LaFeB (P4/nmm) / revTPSS / calculated energy band gap: 0.00 eV
CaLaMgTaO6 (Pc) / r2SCANh / atomic volume: 12.3 Å^3/atom
KGe3As3 (Pnma), (001) surface / r2SCAN+rVV10 / ionization potential: 3.19 eV
Zr15VO32 (P1) / r2SCAN+U / density: 5.69 g/cm3 / signed distance to the hull of all other phases (positive above): 17 meV/atom
PbTi(BO3)2 (R-3), (0001) surface / r2SCAN (remark: may be polar) / surface energy: 1.55 J m-2
CrSb2S4Br (C2/m) / r2SCAN / magnetic moment per atom: 0.00 μB/atom
Sc2C (P-3m1), gap: HSE06, wavelength: 193, period: 100, width: 30, height: 150 / Meep, on r2SCAN / wire grid polarizer contrast ratio at 193 nm: 25.9 dB / wire-grid transmittance T at λ = 193 nm: 28 %
Sc4GeSe3 (I4/mmm), pair: Ge Se / PET-MAD, in a cluster expansion on structures that the potential relaxed and DFT didn't (remark: not scaled to DFT) / energy of ordering from an MLFF-trained cluster expansion scaled to density functional theory: 17 meV/atom
K2AgNbS4 (Fddd) / r2SCAN+rVV10 / formation enthalpy: -1.17 eV per atom
Ca3YIn4 (Im-3m) / r2SCAN / formation enthalpy: -0.59 eV per atom
Cu2MgSiS4 (Pmn21) / HSE06 / lattice thermal conductivity along the most conductive direction at room temperature from the Boltzmann transport equation with HSE06: 4.70 W m-1 K-1
Ca5PN5 (Pbcm), wavelength: 280, thickness: 2000, diameter: 50, bias: 3, gap: HSE06, bands: semilocal / AMSET (on r2SCAN's bands) / μ_e in the photodiode: 29.9 cm2/V·s / hole drift mobility in the photodiode: 2.0 cm2/V·s
Sr3ScCrO6 (R-3c), temperature: 300, mass of: Cr, mass: 192.0 / Boltzmann equation in r2SCAN+U, with Cr's mass set to 192 / mean relative phonon linewidth at room temperature (BTE, r2SCAN+U, one element's mass changed): 1.62 % / off-diagonal fraction of the phonon thermal conductivity at room temperature in an r2SCAN+U BTE calculation with the mass of one atomic species changed: 6.44 % / four-phonon scattering fraction for heat-carrying phonons at room temperature (BTE, r2SCAN+U, one element's mass changed): 4.2 % / phonon mean free path at 50% cumulative lattice thermal conductivity at room temperature (BTE, r2SCAN+U, one element's mass changed): 32.0 nm
Ca3Al (Pm-3m) / r2SCAN, from the Fermi surface / mean free-carrier plasma frequency ω_pl: 2.83 eV
Zr5GaSb3 (P63/mcm) / r2SCAN / atomic volume: 21.1 Å^3/atom
CaCuGe2O6 (C2/c) / r2SCAN+U / atomic volume: 11.9 Å^3/atom [measured: CaCuGe2O6 (P21/c): volume 11.70 Å³/atom (100 K, diffraction)]